1. tetragonal BaCaRu2O6 in P4/mmm, in the unit cell of BaCaSn2O6: DFT (PBEsol) density of states within about 0.2 eV of the Fermi level 0.497 states/eV per atom, spin polarisation near the Fermi level -1.56 %, largest spin moment on one atom 1.395 μB
2. hexagonal Ru6AgNi in P-6m2: MACE-MPA-0 (machine-learned potential) volume 13.8 Å³/atom
3. spinel cobalt gallate, -1% [110] uniaxial strain: SevenNet-0+D3(BJ) (machine-learned potential) volume 10.6 Å³/atom
4. cubic BaZrO3 in Pm-3m, +1.5% biaxial strain in the (001) plane: GW (G₀W₀@PBE) theoretical band gap 4.43 eV; vs experiment: BaZrO3 (Pm-3m): optical gap = 4.76 eV (assuming an indirect gap, at an unstated temperature, from a Tauc plot of transmission, on a single crystal)
5. cubic ScNi2 in Fd-3m, under biaxial strain of -0.5% in the (001) plane: DFT (PBE) volume 13.7 Å³/atom; vs experiment: unstrained ScNi2 (Fd-3m): volume = 13.72 Å³/atom (diffraction)
6. L10 NiFe, +1.5% [001] uniaxial strain: EAM (force field) lowest optical phonon at the zone centre (negative if imaginary) 358.3 cm⁻¹
7. orthorhombic TaIrV in Pnma: DFT (PBEsol) (remark: without LO-TO splitting) highest zone-center phonon frequency 330 cm-1
8. AlB2As2P in P3m1: DFT (PBEsol) formation energy -0.02 eV/atom
9. cubic Rb3Bi in Fm-3m, -1.6% uniaxial strain along [110]: DFT (r2SCAN) density 4.262 g/cm³, mean distance to the nearest neighbour 3.878 Å, shortest distance from Rb to its first shell of neighbours 3.877 Å, longest distance from Rb to its first shell of neighbours 3.905 Å, mean transverse strain 0.496 %; vs experiment: unstrained Rb3Bi (cubic, Fm-3m): density = 4.27 g/cm³ (X-ray density)
10. tetragonal RuFe2Pd in P4/mmm: DFT (r2SCAN) (remark: doubtful) volume 13.6 Å³/atom
11. trigonal SnPtS2Se2 in P3m1, +2.4% [1-100] uniaxial strain: r²SCAN+D3(BJ) mean transverse strain -0.800 %
12. rhombohedral ordered Sn2.5Ge0.5C2 in R3m: rev-vdW-DF2 lattice constant a 3.671 Å, lattice constant c 47.27 Å, density 6.450 g/cm³, mean distance to the nearest neighbour 2.245 Å, shortest distance from Ge to its first shell of neighbours 2.565 Å, longest distance from Ge to its first shell of neighbours 2.682 Å